Calculated properties

YMnPO in P4/nmm, tetragonal by r2SCAN+rVV10 → average volume per atom 15.9 Å³/atom
Li8SnSi in R3m, rhombohedral by r2SCAN → maximum local moment m_max 0.03 Bohr magnetons, μ_0M_s 0.03 T, abs(P(EF)) 36 %
RbClO4 in I-42m, tetragonal by rev-vdW-DF2 → formation energy from the elements -0.69 eV atom⁻¹ [experiment: RbClO4 (Pnma): formation enthalpy = -437.2 kJ/mol (298.15 K, evaluated thermochemical table)]
NbBC in Cmcm by r2SCAN → calculated E_gap 0.00 eV
SbBO4 in I41/a by r2SCAN → average volume per atom 8.4 Å³/atom
CrHS2 in R3m, rhombohedral by PBE → mass density 2.99 g/cm^3, E_coh 3.61 eV atom⁻¹
PdPtI4 in P-1, triclinic by optB86b-vdW → formation energy from the elements -0.11 eV atom⁻¹
Heusler GdPd2Bi by r2SCAN → mass density 11.57 g/cm^3, energy relative to the most stable decomposition products 110 meV atom⁻¹, E_coh 4.36 eV atom⁻¹, DOS(EF) 0.27 per eV per atom
Cd3AsSe4Br in P63mc, hexagonal by HSE06 → calculated E_gap 2.43 eV
L12 Ni3Sn by r2SCAN → mass density 9.76 g/cm^3, energy relative to the most stable decomposition products 6 meV atom⁻¹, E_coh 4.43 eV atom⁻¹, DOS(EF) 0.53 per eV per atom
CsIrO4 in I41/amd, tetragonal by HSE06 → calculated lowest direct bandgap 1.74 eV
CsTlCl3 in R-3, rhombohedral by r2SCAN+rVV10 → total magnetic moment per atom 0.00 μB per atom
LuCuS2 in P21/c, monoclinic by PBE → mass density 6.95 g/cm^3, energy relative to the most stable decomposition products 46 meV atom⁻¹, E_coh 4.75 eV atom⁻¹
LiTlO2 in P3m1, trigonal by r2SCAN → mass density 7.12 g/cm^3, E_coh 3.47 eV atom⁻¹
Li4Mo3O11 in C2, monoclinic, no spin by r2SCAN → shear modulus 9 GPa, Young's modulus (Y) 22 GPa
Mo5Si2N8 in R3m by PBE → average volume per atom 10.9 Å³/atom
RbGeCl3 in P21/m, monoclinic by r2SCAN+rVV10 → mass density 2.97 g/cm^3, energy relative to the most stable decomposition products -28 meV atom⁻¹, E_coh 3.33 eV atom⁻¹
CsTaSe3 in P63mc, hexagonal by r2SCAN+rVV10 → formation energy from the elements -1.17 eV atom⁻¹
MgMnSe2 in Pna21, orthorhombic by r2SCAN+rVV10 → total magnetic moment per atom 0.00 μB per atom
MgInPTe in I212121, orthorhombic by HSEsol → total magnetic moment per atom 0.00 μB per atom
ThPa4P5 in I4/m, tetragonal by r2SCAN → mass density 9.57 g/cm^3, energy relative to the most stable decomposition products 17 meV atom⁻¹, E_coh 6.34 eV atom⁻¹, DOS(EF) 0.91 per eV per atom
Cs4FeO4 in I-4, tetragonal by PBE → calculated lowest direct bandgap 1.15 eV
AgAl4BS8 in F-43m by HSE06 → calculated E_gap 0.80 eV
Sr2AgZn2P3 in P63mc, hexagonal by r2SCAN → mass density 4.80 g/cm^3, energy relative to the most stable decomposition products 140 meV atom⁻¹, E_coh 3.16 eV atom⁻¹, DOS(EF) 0.33 per eV per atom
B9O13Cl in P21, monoclinic by r2SCAN+rVV10 → calculated lowest direct bandgap 6.85 eV
Lu6Ni9Zn14 in Fm-3m, temperature: 800 by PET-MAD, by classical dynamics at 300 K → αL(300 K) from MD with a universal MLIP 16.8 ppm/K
Cu3Ga in Pm-3m, cubic by r2SCAN → average volume per atom 12.1 Å³/atom
Cs2AgBiF11 in P1, triclinic by r2SCAN+rVV10 (remark: the magnetic order is undecided) → maximum local moment m_max 0.48 Bohr magnetons, μ_0M_s 0.04 T, energy change from FM to the most stable non-FM ordering 0.0 meV per magnetic atom
Sr2NiH2O2 in I4/mmm, tetragonal by r2SCAN → formation energy from the elements -1.71 eV atom⁻¹
NaP2N3F2 in Cm by the Bethe-Salpeter equation (on r2SCAN's bands) → S1 exciton binding energy (BSE) 1.357 eV, E(first bright exciton) − E(S1) 303 meV, energy of the lowest singlet exciton relative to the lowest triplet 170.1 meV
RbAg2F6 in Aea2, orthorhombic by r2SCAN → formation energy from the elements -1.66 eV atom⁻¹
SrAgBi in P63/mmc, hexagonal by r2SCAN → shear modulus 25 GPa, Young's modulus (Y) 63 GPa